GGA-PBEsol predicts that Al2BP3 (I-4m2, tetragonal) has a cell length a of 3.595 Å, a lattice constant c of 16.01 Å, a crystallographic density D_x of 2.532 g/cm^3, an avg. NN distance r_NN of 2.200 Å, a smallest first-neighbour distance of boron of 2.088 Å and a distance from B to its farthest first-shell neighbor of 2.088 Å.

As measured, BP (F-43m) at ambient pressure has a band gap of 2.2 eV (powder, optical spectroscopy). GFN1-xTB (tight binding) gives wurtzite BP (P63mc) (at 4 GPa) a calculated VBM–CBM gap of 2.6 eV.

GFN1-xTB (tight binding) gives InAl3P4 (P-43m, cubic) a formation energy referenced to the F-43m phases of InP and AlP of -132.3 meV atom⁻¹.

GGA-PBEsol gives ZnGa2Se4 (I-4) (on the lattice of ZnIn2Se4) an avg. NN distance r_NN of 2.478 Å and an average nearest-neighbor distance at the 4-coordinate Ga site of 2.472 Å.

PBEsol on HSE06 bands + spin-orbit coupling gives AlBPSb (P3m1, trigonal) a 300 K electron mobility averaged over x, y and z of 637.3 cm²/Vs, an in-plane (basal) electron mobility at 300 K of 566.8 cm²/Vs, a 300 K electron mobility along the crystallographic c-axis of 778.4 cm²/Vs, a hole mobility at 300 K averaged over x, y and z of 1207 cm²/Vs, a hole mobility perpendicular to the c axis at 300 K of 1583 cm²/Vs and a c-axis hole mobility at 300 K of 454.1 cm²/Vs.

r²SCAN gives SrMg2N2 (P-3m1) (+0.8% biaxial strain in the (0001) plane) an electron effective mass of 0.22 m_e.

When unstrained MgO (Fm-3m) is measured, the Poisson's ratio is 0.18 (295 K, Voigt-Reuss-Hill average of measured elastic constants). When unstrained MgO (cubic, Fm-3m) is measured, the Young's modulus is 320 GPa. When unstrained MgO (periclase, Fm-3m) is measured, the shear modulus is 132 GPa (298 K, polycrystalline average). GGA-PBEsol predicts that MgO (sheared by +4.5% between the [001] and [110] axes) has a Voigt–Reuss–Hill shear modulus of 124.3 GPa, an E_VRH of 295.4 GPa, an E_strain of 8.531 meV atom⁻¹, a stress in shear of 6.489 GPa and a ν_VRH of 0.188.

Experiment gives SiO2 (P3121) a highest zone-centre phonon of 1157 cm⁻¹ (1.5 K, infrared reflectivity fit). GGA-PBEsol predicts that alpha-quartz SiO2 (remark: without LO-TO splitting) has a highest optical phonon frequency at Γ of 1140 cm^-1.

GGA-PBEsol gives NiAs-type CuSn (-2.4% equibiaxial strain in (0001)) a ρ_ab (phonon-limited, 300 K) of 4.745 μΩ cm, a phonon resistivity ρ_ph parallel to c at T = 300 K of 6.148 μΩ cm, a λ_ep of 0.300 and an electronic mean free path ℓ at 300 K of 18.09 nm.

Measurements on SiC (F-43m) find an electron mass of 0.31 m_e (zincblende). WC predicts that 3C-SiC has an electron effective mass of 0.29 m_e.

In the lab, IrO2 (P42/mnm) at ambient pressure shows a volume of 10.68 Å³/atom (diffraction). DFT-LDA predicts that IrO2 (P4_2/mnm, tetragonal) (under an applied pressure of 9 GPa) has an atomic volume of 10 Å³/atom.

GGA-PBE predicts that NbWCN (P3m1) has a formation energy from the elements of -0.6 eV per atom.

MACE-MPA-0+D3(BJ) (machine-learned potential) gives delafossite RhCuO2 (+1.6% equibiaxial strain in (0001)) an E_strain of 2.976 meV atom⁻¹ and an average in-plane stress (tensile positive) of 2.563 GPa.

PET-OMAD-S (machine-learned potential) gives InB3P4 (P-43m, cubic) an atomic volume of 15 Å³/atom.

Measurements on AlCuO2 (R-3m) find a bulk modulus of 200 GPa (high-pressure X-ray diffraction). PET-OMAD-S (machine-learned potential) predicts that delafossite AlCuO2 (R-3m, rhombohedral) (under an applied pressure of 8 GPa) has a K_0 of 211 GPa.

In experiments on Ti (P63/mmc), the volume is 17.66 Å³/atom (diffraction). GGA-PBEsol predicts that hcp Ti has an atomic volume of 17 Å³/atom.

GGA-PBEsol predicts that AlWB MAB phase has an average DOS within approximately ±0.2 eV of the Fermi level of 0.203 states/eV per atom, a Voigt–Reuss–Hill shear modulus of 154.4 GPa, an E_VRH of 381.3 GPa, a ν_VRH of 0.235, a longitudinal sound speed in the polycrystalline material of 6.462 km/s and an isotropic aggregate V_S of 3.805 km/s.

PET-OMAD-S (machine-learned potential) gives TiScN2 (P4/mmm, tetragonal) a Voigt–Reuss–Hill shear modulus of 175.9 GPa, an E_VRH of 421.3 GPa, a highest zone-center phonon frequency of the computed cell of 615.0 cm^-1, a formation energy referenced to the Fm-3m phases of TiN and ScN of 21.90 meV atom⁻¹, a ν_VRH of 0.197 and a longitudinal sound speed in the polycrystalline material of 9.700 km/s.

Experiment gives unstrained In2Au (Fm-3m) a resistivity of 6.3 μΩ cm (273 K). GGA-PBEsol predicts that blue gold (In2Au) (-0.5% [001] uniaxial strain) has an intrinsic resistivity at 300 K of 8 μΩ cm.

Experimentally, ZrN (Fm-3m) has a = 4.577 Å (fcc) and a density of 7.32 g/cm³ (cubic, 293 K). GGA-PBEsol predicts that rock-salt ZrN (Fm-3m, cubic) has a cell length a of 4.555 Å, a crystallographic density D_x of 7.398 g/cm^3, an avg. NN distance r_NN of 2.277 Å and a mean separation ⟨d⟩ between zirconium and its 6 closest neighbors of 2.277 Å.

WC gives LiBC (P6_3/mmc, hexagonal) (+0.5% [1-100] uniaxial strain) a calculated VBM–CBM gap of 0.8 eV.

GGA-PBEsol gives HfTi2C2N (P-3m1) a ρ_0λ within the basal plane of 12.10 10⁻¹⁶ Ω m², a ρλ figure of merit for c-axis transport of 14.82 10⁻¹⁶ Ω m², a ν_VRH of 0.201, a longitudinal sound speed in the polycrystalline material of 8.044 km/s, an isotropic aggregate V_S of 4.923 km/s and a Debye temperature from elastic constants of 739.5 K.

GGA-PBEsol predicts that Nb2HfN3 (I4/mmm, tetragonal) (at the lattice parameters of HfZr2N3) has an avg. NN distance r_NN of 2.205 Å and an average nearest-neighbor distance at the 6-coordinate Nb site of 2.287 Å.

PBEsol+D3 gives rock-salt CaS (-1% [001] uniaxial strain) a hole conductivity effective mass (directional harmonic mean) of 0.454 m_e.